DFT results

| Formula | Space group | System | experiment | Method | Remark | Result |
|---|---|---|---|---|---|---|
| Zn2SSe | P3m1 | (0001)-plane biaxial strain: +3% | - | PBE | - | lowest optical-branch frequency at the BZ center (negative for an imaginary mode) 59.10 cm^-1; direction-averaged optical dielectric constant 6.591; polarization-averaged long-wavelength refractive index 2.567 |
| Nb2TiHfN4 | P2/m | -1% strain applied along the [001] axis | - | PBEsol | - | d_max from Ti to its first coordination shell 2.141 Å; average transverse strain 0.304 % |
| TcReB4 | C2/m | (001)-plane biaxial strain: -0.75% | - | MACE-MPA-0 (machine-learned potential) | - | E(ε) − E(0) 2.159 meV per atom; half-trace of the in-plane stress tensor (compression negative) -5.212 GPa |
| rock-salt barium telluride | Fm-3m | - | - | HSE06@PBE | - | calculated band gap 2.12 eV |
| GaIn2PAs2 | I-4m2 | - | - | LDA | - | mean atomic volume 24.9 A^3/atom |
| Si8C3Ge5 | Cm | (001)-plane biaxial strain: -1.2% | - | GFN1-xTB (tight binding) | - | mean atomic volume 18.2 A^3/atom |
| ScYLa2O6 | Amm2 | pressure: 5 GPa | - | HSE06 | - | calculated minimum direct band gap 5.211 eV |
| NaTaO3 | R3c | - | - | PBEsol | - | elastic stiffness coefficient c44 45.36 GPa; max. Γ phonon freq. (computed cell) 938.4 cm^-1; ν (Hill average) 0.287; longitudinal acoustic velocity (polycrystalline average) 5.671 km s⁻¹; transverse elastic wave velocity in the polycrystal 3.097 km s⁻¹; θD^el 450.9 K |
| TiSnMg2O6 | P4mm | - | - | r2SCAN | - | direction-averaged hole mass mh (harmonic mean) 4.292 mₑ |
| Sn4AuIn4Cu | C2 | (001)-plane biaxial strain: +1.5% | - | PET-OMat-S (machine-learned potential) | - | E(ε) − E(0) 2.388 meV per atom; half-trace of the in-plane stress tensor (compression negative) 0.984 GPa |
| aluminum antimonide | F-43m | -0.5% strain applied along the [111] axis | unstrained AlSb (F-43m): hole mass = 0.4 m_e | r2SCAN | - | direction-averaged hole mass mh (harmonic mean) 0.204 mₑ |
| ZnCd3S4 | P3m1 | (0001)-plane biaxial strain: -1.2% | - | PBE | - | mean atomic volume 24.4 A^3/atom |
| ScGa3O6 | R3 | - | - | MACE-MPA-0 (machine-learned potential) | without LO-TO splitting | highest optical phonon frequency at Γ 637 cm^-1 |
| ZnCoBa2S4 | P4/mmm | - | - | optB86b-vdW | doubtful | net magnetic moment μ 0.19 μB/atom |
| GeSi5N8 | Pm | (010)-plane biaxial strain: +2.4% | - | LDA | - | mean atomic volume 11.0 A^3/atom |
| VNiS4 | P-6m2 | - | - | PBE+D3(BJ) | - | density 4.069 g/cm^3; average nearest-neighbor distance 2.292 Å; unit-cell parameter a 3.242 Å; c 10.67 Å; average Ni-site bond length (6 nearest neighbors) 2.222 Å |
| Al2YLaO6 | P-3m1 | - | - | HSE06@PBE | - | calculated minimum direct band gap 5.289 eV |
| Mn4MgS6 | R-3 | (0001)-plane biaxial strain: -1.2% | - | PBEsol | - | mean atomic volume 15.0 A^3/atom |
| WZ indium phosphide | - | - | InP (P63mc): band gap = 1.42 eV (nanostructure, 300 K, photoluminescence) | PBE | - | calculated minimum direct band gap 0.521 eV |
| Nb2WV2C5 | R-3m | - | - | WC | - | calculated band gap 0.00 eV |
| AlCuSiO4 | I2_12_12_1 | pressure: 3 GPa | - | HSE06 | - | calculated band gap 2.96 eV |
| Hg3Cd3SeTe5 | Cm | -1% strain applied along the [100] axis | - | PBEsol | - | E(ε) − E(0) 0.400 meV per atom; uniaxial stress σ (positive in tension) -0.359 GPa |
| CdPbSe2 | Cm | - | - | PET-OMAD-S (machine-learned potential) | - | formation energy -0.50 eV/atom |
| FeAu3 | C2/m | - | FeAu3 (alloy, Fm-3m): saturation moment per atom = 0.725 μB | LDA | - | net magnetic moment μ 0.77 μB/atom |